Simulation summary

## Co4Mn3Fe (space group #229)
PBEsol+DMFT results
largest local d moment surviving at long times in the paramagnet: 3.281 μB
maximum instantaneous local moment of a d shell: 3.501 μB

## ilmenite-type SnTiO3 (space group R-3)
PET-MAD-S 1.6 (machine-learned potential) results
isotropic average of the lattice thermal conductivity tensor at 300 K: 7.629 W/m-K
κ_lat ⊥ c at 300 K: 9.974 W/m-K
lattice thermal conductivity in the c direction at 300 K: 2.939 W/m-K
κ_l,avg (300 K, no isotope scattering): 7.714 W/m-K

## stannite-type Cu2ZnSiTe4, -2.4% (100) biaxial strain
r2SCAN results
lowest Γ-point phonon frequency excluding acoustic modes (imaginary reported as negative): 53.36 cm-1

## BaSrLa2Se6 (space group #8)
HSE12+SOC results
calculated direct gap E_g,dir: 3.392 eV

## MgLaPdSi2 (space group I-4m2)
MACE-MPA-0 (machine-learned potential) results
bulk modulus B: 95 GPa

## CsVS2 (space group #15), uniaxial strain ε = -1% along [010]
HSE06 results
net magnetic moment μ: 0.00 μ_B/atom

## Ti6P (space group P-31m)
HSE06 results
density of states within about 0.2 eV of the Fermi energy: 0.391 states/eV per atom
polycrystalline shear modulus in the Voigt-Reuss-Hill approximation: 73.30 GPa
polycrystalline Young's modulus (Hill): 182.3 GPa
C11: 240.6 GPa
C12: 64.49 GPa
C13: 65.22 GPa

## CsCaSb (space group P4/nmm)
r2SCAN results
average volume per atom: 43.9 Å³/atom

## SrAgBi (space group #109), under 2 GPa pressure
r2SCAN results
unit-cell parameter a: 4.636 angstrom
lattice constant c: 16.85 angstrom
mass density: 7.419 g cm⁻³
mean nearest-neighbor separation: 3.009 angstrom
smallest first-neighbour distance of bismuth: 2.738 angstrom
distance from Bi to its farthest first-shell neighbor: 2.754 angstrom

## K2CdSnS4 (space group #121), under 1.5 GPa pressure
DSH results
calculated electronic band gap: 4.06 eV
expt.: K2CdSnS4 (monoclinic) at ambient pressure: band gap 2.2 eV

## rhombohedral dibismuth tritelluride, uniaxial strain ε = -2.4% along [1-100]
r2SCAN+D3(BJ) results
average volume per atom: 34.7 Å³/atom
expt.: unstrained Bi2Te3 (R-3m): volume 33.87 Å³/atom (diffraction)

## Ti2ZnSn (space group #123)
HSE06 results
average volume per atom: 17.2 Å³/atom

## TiTe3 (titanium tritelluride) (space group #63)
rev-vdW-DF2 results
remark: doubtful: it includes the strain energy of another functional's geometry
heat of formation: -0.50 eV per atom

## Ba2IrCu (space group #160)
SevenNet-0 (machine-learned potential) results
average volume per atom: 36.4 Å³/atom

## Sr2MnO2Cl2 (space group #139)
HSE06 results
average volume per atom: 18.8 Å³/atom

## Hg2ZnSSe2 (space group #156)
HSE06 results
heat of formation: -0.46 eV per atom